Measurements on unstrained Si3N4 (P63/m) find a highest zone-centre phonon of 1047 cm⁻¹ (Raman). At the PBE level, β-trisilicon tetranitride (under uniaxial strain of +3.6% in the [1-100] direction) (remark: without LO-TO splitting) shows a maximum zone-center phonon frequency (no LO-TO splitting) of 1009 1/cm. According to PET-MAD-S 1.6+D3(BJ) (machine-learned potential), WO<sub>2</sub> (tungsten(IV) oxide) (P6<sub>3</sub>/mmc, No. 194) has a K<sub>0</sub> of 90 GPa. According to SevenNet-l3i5 (machine-learned potential), Ta2N (P-3m1) (-3.6% uniaxial strain along [0001], other dimensions held) has an elastic strain energy of 22.78 meV/atom and a stress along the uniaxial loading direction (positive for tension) of -15.48 GPa. According to r2SCAN+D3(BJ), HfSSe (P-3m1, No. 164) has a V/N of 23.6 Å3/atom. In the lab, Ga2La (P6/mmm) shows a volume of 23.71 Å³/atom (diffraction). At the r²SCAN level, Ga<sub>2</sub>La (Imma, No. 74) shows a V/N of 22.9 Å3/atom. According to PBEsol, InAl2N3 (Cm) has a hole conductivity effective mass (directional harmonic mean) of 0.559 m_e. According to PET-OMAD-S (machine-learned potential), ordered In<sub>0.5</sub>Ga<sub>0.5</sub>Se<sub>0.5</sub>Te<sub>0.5</sub> (Fmmm, No. 69) (under uniaxial strain of +0.75% in the [010] direction) has a V/N of 26.9 Å3/atom. At the vdW-DF level, NbBiLi<sub>2</sub>O<sub>6</sub> (R-3, No. 148) shows a hole conductivity effective mass (directional harmonic mean) of 2.750 m_e, a Voigt–Reuss–Hill shear modulus of 64.71 GPa, an E<sub>Hill</sub> of 158.9 GPa, an elastic modulus C<sub>11</sub> of 189.6 GPa and an elastic modulus C<sub>12</sub> of 48.58 GPa. As measured, unstrained HfSiO4 (hafnon, I41/amd) has a density of 6.976 g/cm³ (X-ray). According to PBE, HfSiO<sub>4</sub> (hafnium(IV) silicate) (F-43m, No. 216) (+1% biaxial strain parallel to (001)) has a ρ of 3.193 g/cm^3, a ⟨d<sub>NN</sub>⟩ of 1.687 Å, a shortest Hf nearest-neighbour distance of 1.940 Å, a first-shell Hf bond distance (max.) of 1.940 Å and an ε<sub>⊥</sub> (normal to the (001) plane) of -1.546 %. According to PBE, ordered Ga<sub>0.5</sub>Al<sub>0.5</sub>N (P3m1, No. 156) has a ρ of 4.617 g/cm^3, a ⟨d<sub>NN</sub>⟩ of 1.927 Å, an a-axis lattice constant of 3.175 Å, a c of 15.42 Å and an average distance from the Ga site to its 4 nearest neighbors of 1.957 Å. At the PBE0@PBE level, ordered In<sub>0.5</sub>Ga<sub>0.5</sub>S<sub>0.25</sub>Se<sub>0.75</sub> (P3m1, No. 156) (-2% biaxial strain parallel to (0001)) shows a computed band gap E<sub>g</sub> of 2.19 eV. According to rev-vdW-DF2, PbSiCSn (Pmm2, No. 25) has a formation energy of 0.38 eV per atom. At the rev-vdW-DF2 level, Ge<sub>2</sub>Si<sub>3</sub>C<sub>3</sub>Sn<sub>2</sub> (P3m1, No. 156) shows a formation energy of 0.38 eV per atom. According to MACE-MPA-0 (machine-learned potential), LaPdInGa (Cmmm) has a frequency of the lowest Γ-point optical mode (negative values denote imaginary frequencies) of 51.51 1/cm. At the PET-OMAD-S (machine-learned potential) level, HfZr2TiN4 (P2/m) (+1.2% biaxial strain in the (001) plane) shows an elastic strain energy of 3.589 meV/atom and a mean biaxial stress (tension positive) of 4.332 GPa. According to HSE06, a sheet of ScNbN2Br2 (remark: doubtful) has an ionization potential of 7.51 eV.